Calculated properties

According to LDA (VWN), diarsenic trioxide (space group R3m, rhombohedral) (uniaxial strain ∥ [1-100]: -3%) has a theoretical band gap of 3.33 eV. When unstrained As2O3 (phase not stated) is measured, the band gap is 4.0 eV (approximate value). According to DFT-r2SCAN, Sc2SbSe (space group R-3m, rhombohedral) (-2.4% isotropic strain within the (11-20) plane) has a strain normal to the (11-20) plane of 1.796 %. According to DFT-PBEsol, GaB5P6 (space group P3m1, trigonal) (biaxially strained by +3% in the (10-10) plane, cell otherwise fixed) has a density of states within about 0.4 eV of the Fermi level of 0.106 states/eV per atom, an energy relative to the unstrained cell of 24.85 meV/atom and a mean in-plane stress, positive in tension of 10.03 GPa. At the PET-OMAD-S+D3(BJ) (machine-learned potential) level, SrGa2P2 (space group P6_3/mmc, hexagonal) shows a shear modulus (Hill average) of 50.29 GPa, a Young's modulus (Hill average) of 122.0 GPa, an elastic constant C11 of 139.7 GPa, an elastic constant C12 of 45.55 GPa, an elastic constant C13 of 33.37 GPa and an elastic constant C33 of 136.0 GPa. At the DFT-PBEsol level, barium titanium selenide (space group P3m1, trigonal) ([0001], [11-20] shear strain component = +3%) (remark: doubtful) shows a mean electronic relative permittivity of 15.74 and a long-wavelength refractive index (mean over directions) of 3.968. Experiment gives unstrained BaTiSe3 (P31c) a refractive index of 3.2 (in the basal plane, polarised FTIR with ellipsometry). According to DFT-r2SCAN, Co3Cu2Pd2Ni (space group P-4m2, tetragonal) has a net magnetic moment of 0.89 μB per atom. At the LAK level, ZrPtGe (space group Pnma, orthorhombic) (-1% isotropic strain within the (001) plane) shows a density of states within about 0.4 eV of the Fermi level of 0.224 states/eV per atom. At the DFT-PBEsol level, Ta4RuCo7 (space group P2/m) (-1.2% biaxial strain in the (001) plane) (remark: doubtful) shows an energy relative to the unstrained cell of 5.116 meV/atom. According to DFT-PBEsol, VNi5 (space group C2/m) has a density of states within about 0.2 eV of the Fermi level of 1.040 states/eV per atom, a shear modulus (Hill average) of 105.7 GPa, a Young's modulus (Hill average) of 276.5 GPa, a Poisson's ratio (Hill average) of 0.308, a longitudinal speed of sound in a polycrystal of 6.509 km/s and a transverse speed of sound in a polycrystal of 3.431 km/s. At the CHGNet 0.3.0 (machine-learned potential) level, B20 manganese silicide (space group P2_13, cubic) (-0.5% isotropic strain within the (110) plane) shows a volume of 11.3 Å³ per atom. Experiment gives unstrained MnSi (P213) a volume of 11.82 Å³/atom (diffraction). At the DFT-r2SCAN level, MgCrF5 (space group C2/c, monoclinic) (same cell size and shape as MnCrF5) shows a net magnetic moment of 0.43 μB per atom. According to DD-PBE0, trimagnesium diphosphide (space group C2/m, monoclinic) (-2.4% isotropic strain within the (001) plane) has a theoretical smallest direct gap of 2.453 eV. When unstrained Mg3P2 (Ia-3) is measured, the band gap is 1.6 eV (approximate value).